| Crystal | Symmetry | Case | Functional | Remark | Result | observed |
|---|---|---|---|---|---|---|
| hexagonal perovskite Ta₄Ba₅O₁₅ | - | +0.8% [11̄00] uniaxial strain | HSE06 | - | volume 14.4 Å³/atom | unstrained Ta4Ba5O15 (P-3m1): volume 14.23 Å³/atom (diffraction) |
| monoclinic Co₄Lu₃Y | Cm, monoclinic | - | SevenNet-l3i5 (machine-learned potential) | doubtful: it relaxed to a cell whose proportions differ from the given one's by over 8% | transverse speed of sound in a polycrystal 1.322 km/s; elastic Debye temperature 167.6 K | - |
| Ga2AlP2As | I-4m2 | at 1 GPa | r2SCAN | - | lowest optical phonon at the zone centre (negative if imaginary) 92.57 cm⁻¹; mean lattice thermal conductivity at 300 K 34.15 W/(m K); lattice thermal conductivity across the c axis at 300 K 38.15 W/(m K); mean lattice thermal conductivity at 300 K with a single isotope of each element 34.77 W/(m K) | - |
| monoclinic Au₂ScLuO₆ | P2/m, monoclinic | - | rMS-RPBEl | - | mean electron effective mass 3.28 m_e | - |
| orthorhombic GaVTa | Imma, orthorhombic | -1% equibiaxial strain in (100) | r2SCAN | - | longest distance from V to its first shell of neighbours 2.518 Å; strain normal to the (100) plane 0.880 % | - |
| hexagonal Pt₆WTi | P6̄m2, hexagonal | - | HSE06 | without LO-TO splitting | highest zone-center phonon frequency 205 cm-1 | - |
| tetragonal HfSiSe | P4/nmm, tetragonal | - | PBEsol | - | theoretical band gap 0.00 eV | - |
| MnCoNi4 | Pmm2 | at 20 GPa | vdW-DF2 | - | net magnetic moment 0.84 μB/atom | - |